SnY4PTe2 (space group Imma) by r²SCAN+rVV10 → electronic density of states near the Fermi level (within about 0.4 eV) 0.259 states/eV per atom
Co4CuNi2Pt (space group P4mm) by MACE-MPA-0 (machine-learned potential) → lowest optical-branch frequency at the BZ center (negative for an imaginary mode) 67.72 cm⁻¹
Zn4P6N12S (space group I-43m), -1.5% uniaxial strain parallel to [111] by HSE (remark: doubtful) → hole effective mass (harmonic mean over directions) 1.906 mₑ
Ag5ZrSc4 (space group P4/mmm) by DFT-LDA → electronic density of states near the Fermi level (within about 0.2 eV) 0.982 states/eV per atom
CrMo2Si6 (space group C222) by MN12-SX → computed lowest direct band-gap energy E_dir 0.835 eV
Ti2Pt3Rh3 (space group R-3m) by GGA-PBEsol → electronic density of states near the Fermi level (within about 0.2 eV) 0.573 states/eV per atom
BaGe2 (space group P6/mmm) by rVV10+SOC (remark: doubtful) → ⟨v_F⟩ 5.265 10⁵ m/s
MoMn3Se4 (space group P-43m) by SOGGA (remark: doubtful) → computed energy band gap 0.00 eV
Al2LuYO6 (space group P4/mmm), cell parameters taken from LaLuAl2O6 by r²SCAN0 → computed lowest direct band-gap energy E_dir 5.832 eV
ScMg4Se5 (space group I4/mmm) by r²SCAN → unit-cell edge length a 3.855 Å, unit cell dimension c 27.61 Å, density 4.348 g cm⁻³, average nearest-neighbour interatomic distance 2.726 Å
SF6 (space group Im-3m), at a pressure of 6 GPa by r²SCAN+D3(BJ) → conduction-band effective mass 0.82 mₑ
SnPb5Se6 (space group P-3m1), biaxially strained by +1% in the (11-20) plane by HSE → computed energy band gap 0.52 eV
Ni3MnHf2 (space group R-3m), ↑↑↓↓ by GGA-PBEsol → electronic density of states near the Fermi level (within about 0.4 eV) 0.991 states/eV per atom, largest atomic spin magnetic moment 2.179 Bohr magnetons, energy relative to the ferromagnetically initialized state 89.66 meV per Mn atom
Ruddlesden-Popper Sr2TiO4 (space group I4/mmm), +4.5% shear strain between [110] and [001] by SCAN (remark: doubtful) → conduction-band effective mass 0.65 mₑ
Sc2CI2 (space group P-3m1), biaxially strained by -0.5% in the (0001) plane by HSE06+D3 → computed energy band gap 0.64 eV
RhAuO2 (space group R-3m), [1-100], [0001] shear strain component = +1.8% by GGA-PBEsol → median optical excitation energy 2.659 eV, E_strain 0.419 meV/atom, shearing stress (τ) 0.583 GPa
NiTe2 (space group R-3m) by HSE06+D3(BJ) → computed energy band gap 0.00 eV [experiment: NiTe2 (P-3m1): band gap 0 eV (a metal, no gap)]
MoW5Ta6 (space group Immm) by GGA-PBEsol → formation energy -0.12 eV atom⁻¹
Al5InAs3P3 (space group P3m1), -0.75% uniaxial strain parallel to [11-20] by GGA-PBEsol (remark: doubtful) → conduction-band effective mass 0.33 mₑ
Co5Cu3 (space group R-3m), +2.25% biaxial strain in the (0001) plane, other dimensions held by BEEF-vdW → electronic density of states near the Fermi level (within about 0.2 eV) 1.122 states/eV per atom, spin polarization near the Fermi level -74.17 %, largest atomic spin magnetic moment 1.679 Bohr magnetons
Ga3Fe (space group P42/mnm), -1.5% uniaxial strain parallel to [100] by MACE-MPA-0+D3(BJ) (machine-learned potential) → cell volume per atom 15.2 Å3/atom [experiment: unstrained Ga3Fe (P42/mnm): volume 16.07 Å³/atom (diffraction)]
Cd2BeMgTe4 (space group P3m1) by PET-MAD-S 1.6 (machine-learned potential) → cell volume per atom 31.6 Å3/atom
SnPdTa6 (space group P3) by HSE → cell volume per atom 17.9 Å3/atom
PdFeS2 (space group P-6m2), under uniaxial strain of -3% in the [0001] direction, other dimensions fixed by PBEsol+DMFT → largest long-lived d-shell local moment in the paramagnetic state 0.484 Bohr magnetons, max. instantaneous d moment 1.728 Bohr magnetons, quasi-particle mass in units of the bare band mass 1.474
Mo2Se3Te (space group P-1), P-1 configuration, 41% heteroatomic pairs by rVV10 → computed energy band gap 0.00 eV [experiment: Mo2Se3Te (alloy, P63/mmc): optical gap 1.42 eV (1 layer, photoluminescence peak)]
K2BeSiTeSe3 (space group P1) by PET-MAD-S 1.6 (machine-learned potential) (remark: without LO-TO splitting) → ω_max(Γ) 481 cm⁻¹
SnGe3S4 (space group Pmmm), at a pressure of 1 GPa by DFT-LDA → electronic density of states near the Fermi level (within about 0.2 eV) 0.040 states/eV per atom
NbYSe4 (space group C2/c), biaxially strained by +0.75% in the (100) plane by r²SCAN → computed lowest direct band-gap energy E_dir 0.434 eV
Ni2Co6Ru (space group Immm) by r²SCAN (remark: doubtful: two programs disagree under PBEsol) → formation energy 0.07 eV atom⁻¹
Al3InP4 (space group Amm2), biaxially strained by -1% in the (100) plane by GFN1-xTB (tight binding) → cell volume per atom 22.4 Å3/atom
GaAlIn2Zr4 (space group Cmmm), biaxially strained by -2% in the (001) plane by GGA-PBEsol (remark: doubtful: the average over energy may be far from the value at the Fermi level itself, and can even change the other way) → electronic density of states near the Fermi level (within about 0.4 eV) 0.664 states/eV per atom
Cd2SnZn2Te5 (space group Cm) by WC (remark: doubtful: the cells may differ in a second way, such as a distortion that only some of them made, so their differences needn't come from the stated change) → computed energy band gap 0.96 eV